Q: What does DFT-PBEsol give for FeCo2Al3 (I4/mmm, No. 139)?
A: The elastic constant C44 is 152.4 GPa, the Poisson's ratio (Hill) is 0.227, the longitudinal acoustic velocity (polycrystalline average) is 7.682 km s⁻¹, the vt (polycrystal) is 4.568 km s⁻¹ and the Debye temperature ΘD from the average sound velocity is 671.1 K.

Q: What does MACE-MPA-0+D3(BJ) (machine-learned potential) give for Bi2Sb4SeTe8 (Cm) (+3.6% biaxial strain in the (001) plane, other dimensions held)?
A: The elastic strain energy is 21.33 meV/atom and the mean in-plane stress (negative in compression) is 2.771 GPa.

Task: estimate the DFT (LDA) result for Nb2SbO7F (Cmmm, No. 65) (-3% biaxial strain in the (001) plane).
Answer: calculated bandgap energy 1.68 eV

In experiments on ZrO2 (Fm-3m), the volume is 10.99 Å³/atom (diffraction).
Q: What does PBEsol+U give for cubic ZrO2 (Fm-3m)?
A: The atomic volume is 10.8 Å3/atom.

Task: estimate the DFT-PBEsol result for Sn2SSe (P-4m2, No. 115).
Answer: formation energy from the elements -0.13 eV atom⁻¹

Task: estimate the LAK result for Pt3Au (Cmmm, No. 65).
Answer: density of states N(E) averaged over approximately EF ± 0.2 eV 1.091 states/eV per atom and mean magnitude of the group velocity on the Fermi surface 4.158 10⁵ m/s

Task: estimate the DFT-PBEsol result for FeCu (P4/mmm, No. 123) (remark: without LO-TO splitting).
Answer: highest optical phonon frequency at Γ 285 1/cm

Task: estimate the vdW-DF3-opt1 result for CdZrN2 (P3m1, No. 156).
Answer: electron band mass 0.25 m_0

Task: estimate the OFR2 result for TiHfCr (Imma).
Answer: density of states N(E) averaged over approximately EF ± 0.2 eV 1.635 states/eV per atom

Task: estimate the MACE-MPA-0 (machine-learned potential) result for Sr2SnTe3 (P-3m1, No. 164) (on the lattice of Ca2SnTe3).
Answer: shear modulus (VRH average) 24.09 GPa, polycrystalline Young's modulus (Hill) 62.07 GPa, elastic constant C11 79.29 GPa, elastic constant C12 25.44 GPa, elastic constant C13 40.31 GPa and elastic constant C33 69.95 GPa

Q: What does SevenNet-0 (machine-learned potential) give for NiSn2 (Fmmm, No. 69)?
A: The elastic constant C44 is 6.72 GPa, the Γ-point frequency of the computational cell's topmost phonon branch is 132.8 1/cm, the Poisson's ratio (Hill) is 0.441, the longitudinal acoustic velocity (polycrystalline average) is 3.729 km s⁻¹, the vt (polycrystal) is 1.210 km s⁻¹ and the Debye temperature ΘD from the average sound velocity is 153.4 K.

Q: What does DFT-HSE06 give for Mg4CuGa (I422, No. 97)?
A: The density of states N(E) averaged over approximately EF ± 0.2 eV is 0.321 states/eV per atom.

Task: estimate the SevenNet-0 (machine-learned potential) result for SrZrSbPO8 (Cm, No. 8).
Answer: atomic volume 15.8 Å3/atom

Q: What does PBEsol+DMFT give for Hf2MnSe4 (C2/m, No. 12) (on the lattice of Hf2MnS4)?
A: The largest screened d-shell local moment in the paramagnetic phase is 3.712 μB and the largest instantaneous d-shell magnetic moment is 3.821 μB.

Task: estimate the TASK result for FeBiO4 (I41/a) (at 6 GPa).
Answer: highest spin magnetic moment among all atomic sites 3.154 μB

Q: What does MS-PBEl give for Sn2Re2Se5Te3 (P3m1, No. 156) (at 4 GPa) (remark: doubtful: the average over energy may be far from the value at the Fermi level itself, and can even change the other way)?
A: The density of states N(E) averaged over approximately EF ± 0.4 eV is 0.554 states/eV per atom.

Task: estimate the DFT (LDA) result for VMn2Si (P4/mmm) (remark: doubtful: it includes the strain energy of another functional's geometry).
Answer: formation energy from the elements -0.50 eV atom⁻¹

Q: What does EAM (force field) give for Ta6WMo (I4/mmm, No. 139) (+1% biaxial strain in the (110) plane, other dimensions held)?
A: The elastic strain energy is 4.847 meV/atom and the mean in-plane stress (negative in compression) is 4.391 GPa.

Q: What does SOGGA give for C20H16Br4FeS8Se8 (P-1, No. 2) (-0.5% uniaxial strain along [010])?
A: The density of states N(E) averaged over approximately EF ± 0.4 eV is 0.127 states/eV per atom, the spin polarisation of the electronic states near the Fermi level is -43.84 % and the highest spin magnetic moment among all atomic sites is 3.609 μB.

Task: estimate the DFT-PBEsol result for Nb6InGa (Pm-3) (+2.4% uniaxial strain along [111], other dimensions held) (remark: doubtful: the cells may differ in a second way, such as a distortion that only some of them made, so their differences needn't come from the stated change).
Answer: density of states N(E) averaged over approximately EF ± 0.2 eV 1.375 states/eV per atom and elastic strain energy 4.080 meV/atom

Q: What does DFT-r2SCAN give for InNi4Ga3 (R-3m, No. 166) (+4.5% uniaxial strain along [11-20])?
A: The cell parameter along the c axis is 20.62 angstrom, the volumetric mass density is 8.944 g/cm³, the mean distance to the closest neighbouring atom is 2.453 angstrom, the minimum first-shell coordination distance d_min of Ga is 2.386 angstrom, the maximum first-shell bond length around gallium is 2.604 angstrom and the average transverse strain is -1.724 %.

Q: What does DFT-PBEsol give for BaVS3 (barium vanadium sulfide) (Pm-3m, No. 221) (at 6 GPa)?
A: The calculated bandgap energy is 0.00 eV.

Task: estimate the DFT-r2SCAN result for Mg2Co10As3P (C2, No. 5) (remark: doubtful: it relaxed to a cell whose proportions differ from the given one's by over 8%).
Answer: net spin moment 0.75 μB/atom

Task: estimate the DFT (LDA) result for Fe2RuNi2Cu (C2, No. 5) (spins up-up-down).
Answer: net spin moment 0.22 μB/atom